When Mg4TeSe3 in P-43m is calculated with MACE-MPA-0 (machine-learned potential), the incompressibility is 46 GPa.
We ran rev-vdW-DF2 on orthorhombic RuAsP in Pmn21, #31 and found that its incompressibility is 166 GPa.
When hexagonal Y2MnCrO6 in P-6m2, #187 is calculated with MACE-MPA-0 (machine-learned potential), the incompressibility is 156 GPa.
We ran PET-OMat-S (machine-learned potential) on InScN2 in P3m1 and found that its incompressibility is 122 GPa.
We ran PET-OMat-S (machine-learned potential) on orthorhombic Mo2NbGe6 in C222, #21 and found that its incompressibility is 149 GPa.
When Al3AsSb2 in P3m1 is calculated with PET-OMat-S (machine-learned potential), the incompressibility is 53 GPa.
We ran PET-MAD-S 1.6 (machine-learned potential) on orthorhombic HfNb2WN4 in Pmm2, #25 and found that its incompressibility is 258 GPa.
We ran MEAM (force field) on orthorhombic MnFeCoNi5 in Pmm2, #25 and found that its incompressibility is 186 GPa.
When hexagonal CsBa2PBr2 in P-6m2, #187 is calculated with SevenNet-l3i5 (machine-learned potential), the incompressibility is 21 GPa.
We ran PBEsol on SrTaO3 in Pm-3m (on the lattice of BaTaO3) and found that its incompressibility is 163 GPa.
We ran PBE on wurtzite BP and found that its incompressibility is 162 GPa. In experiments on BP (F-43m), the bulk modulus is 172 GPa.
When orthorhombic AgNiCu2Al4 in Pmmm, #47 is calculated with PET-OMat-S (machine-learned potential), the incompressibility is 118 GPa.
When rhombohedral TiSn3S8 in R-3m, #166 is calculated with PW91, the incompressibility is 38 GPa.
We ran PET-OMat-S (machine-learned potential) on orthorhombic CoPtPdRu in Pmmm, #47 and found that its incompressibility is 204 GPa.
When L12 YPt3 in Pm-3m, #221 is calculated with vdW-DF-cx, the incompressibility is 198 GPa.
We ran PET-OMAD-S (machine-learned potential) on trigonal Cs3BiSbBr9 in P3m1, #156 and found that its incompressibility is 11 GPa.